r2SCAN gives tetragonal sodium lanthanum titanate in P4/mmm a calculated band gap of 2.41 eV.
r2SCAN predicts that hexagonal Ga1 Li2 in P-62m has a calculated band gap of 0.00 eV.
PBE gives AuMnC2O6 in R-3 a calculated band gap of 0.00 eV.
LDA predicts that monoclinic Cd1 O4 Sn1 Zn2 in C2/m has a calculated band gap of 0.93 eV.
GW (G0W0 from PBE) predicts that trigonal Al1 Ga1 N2 in P3m1 has a calculated band gap of 4.16 eV.
PBEsol predicts that rhombohedral Ge1 Si3 in R3m (pressure: 3 GPa) has a calculated band gap of 0.37 eV.
HSE06 gives trigonal Ge2 Sc2 Se5 in P-3m1 a calculated band gap of 1.19 eV.
PBEsol gives rhombohedral Cd1 Ge1 O6 Si1 Zn1 in R3 (+3% strain along [0001], no Poisson relaxation) a calculated band gap of 2.24 eV.
AM05 predicts that theta-alumina has a calculated band gap of 4.82 eV. Experiment gives it a band gap of 7.4 eV (θ).
LDA gives Al2Zr2O7 in C2/m (at 4 GPa) a calculated band gap of 3.35 eV.
revTPSS gives rhombohedral Ge1 Ru4 Si3 in R3 (+1.2% uniaxial strain parallel to [0001]) a calculated band gap of 0.20 eV.
r2SCAN predicts that Lu2Ge2O5 in P-3m1 (at 1.5 GPa) has a calculated band gap of 0.80 eV.
vdW-DF-cx gives cubic lanthanum hexaboride in Pm-3m a calculated band gap of 0.00 eV.
PBE0@PBE gives SnC7 in P-43m a calculated band gap of 3.07 eV.
HSE06 predicts that trigonal As2 Ga1 In1 in P3m1 has a calculated band gap of 0.44 eV. Measurements on Ga0.5In0.5As (alloy, F-43m) find a band gap of 0.72 eV (polycrystal, 300 K, direct, n = 5e16 to 2.5e18 cm-3, photoconductivity).
PW91 predicts that NbCrCSi in R3m (at 6 GPa) has a calculated band gap of 0.00 eV.
WC gives Cs2NaYCl6 in Fm-3m a calculated band gap of 4.95 eV.
LDA gives cubic lead titanate in Pm-3m (lattice parameters set to BaTiO3 values) a calculated band gap of 1.61 eV.
r2SCAN gives rhombohedral Ag1 Li7 O4 in R-3m a calculated band gap of 2.68 eV.
PBE0 gives rhombohedral Al4 As3 P1 in R3m (biaxially strained by +3% in the (0001) plane) (remark: doubtful: the k-mesh, or the interpolation on it, may be too coarse) a calculated band gap of 2.65 eV.
HSE06+D3(BJ) gives rhombohedral K3 O4 Rb1 Se1 in R3m a calculated band gap of 2.82 eV.
HSE06@PBE predicts that an isolated sheet of thallium iodide (+2% equibiaxial in-plane strain) has a calculated band gap of 3.44 eV.
LDA gives PbSiCSn in Pmm2 a calculated band gap of 0.00 eV.
r²SCANh predicts that hexagonal diamond Si in P63/mmc has a calculated band gap of 1.03 eV. As measured, it has a band gap of 1.2 eV (4-layer polytype, optical transmission).